Calculated properties

formula & symmetry & system & observed & functional & remark & result \\
\hline
rhombohedral Mn$_2$Te$_3$ & R$\bar{3}$c & biaxially strained by +0.8% in the (0001) plane & - & r2SCAN meta-GGA & - & total magnetic moment per atom 0.00 μB per atom \\
magnesioferrite (magnesium ferrite) & - & - & - & DFT (PBE) & not the ground state & spin polarization near the Fermi level 3.84 % \\
trigonal Hf$_2$CuAl & P3m1 & in the Ti$_2$CuAl lattice & - & r2SCAN meta-GGA & - & DOS within ~0.2 eV of E$_F$ 0.464 states/eV per atom; ⟨v$_F$⟩ 3.752 10⁵ m/s \\
cubic SrRuSe$_3$ & Pm$\bar{3}$m & - & - & MS2 & - & DOS within ~0.2 eV of E$_F$ 1.691 states/eV per atom \\
KLiTa2O6 & Pmm2 & - & - & MACE-MPA-0 (machine-learned potential) & - & Hill-averaged shear modulus G$_H$ 77.96 GPa; Hill-averaged Young's modulus 197.0 GPa \\
hexagonal MoSSe & P$\bar{6}$m2 & biaxially strained by -2.25% in the (0001) plane & - & GW (G0W0@PBE) & - & calculated direct band gap 1.575 eV \\
rhombohedral ZnSiS$_3$ & R3c & - & - & DFT (PBE) & - & volume 17.3 Å^3/atom \\
TiCoNi2Al2 & Amm2 & at 8 GPa & - & MS2 & - & volume 11.8 Å^3/atom \\
orthorhombic PbGeS$_4$ & Cmmm & - & - & DFT (PBE) & - & density 4.729 g/cm3; average nearest-neighbor distance ⟨d$_{NN}$⟩ 2.485 Å; unit-cell edge length a 8.587 Å; unit cell dimension b 8.799 Å; c 3.793 Å; mean first-shell distance at the S site 2.663 Å \\
tetragonal CdCu & P4mm & - & - & PET-OMAD-S (machine-learned potential) & - & volume 15.4 Å^3/atom \\
tetragonal BaPbZrNbO$_6$ & P4/nmm & - & - & MACE-MPA-0 (machine-learned potential) & - & volume 14.6 Å^3/atom \\
Mg2ZnO3 & P-6m2 & +0.5% biaxial strain in the (0001) plane & - & r2SCAN meta-GGA & - & unit-cell edge length a 3.493 Å; c 12.66 Å; density 4.021 g/cm3; average nearest-neighbor distance ⟨d$_{NN}$⟩ 2.017 Å; shortest Mg–X distance (X in the first shell) 2.017 Å; first-shell Mg bond distance (max.) 2.121 Å \\
In2ScAlO6 & I4/m & at 4 GPa & - & r2SCAN meta-GGA & doubtful & directionally averaged hole effective mass (harmonic mean) 3.465 m_e \\
AgSbS2 & Pmmm & - & - & PW91 & - & DOS within ~0.2 eV of E$_F$ 0.521 states/eV per atom; ⟨v$_F$⟩ 5.387 10⁵ m/s \\
rhombohedral elemental silver & R$\bar{3}$m & +1.5% axial strain in the [1$\bar{1}$00] direction & unstrained Ag (Fm-3m): volume 16.87 Å³/atom (diffraction) & DFT-LDA & - & volume 16.4 Å^3/atom \\
KLaRu2O6 & I-42m & +1.5% biaxial strain in the (001) plane, other dimensions held & - & DFT (PBEsol) & - & total magnetic moment per atom 0.29 μB per atom \\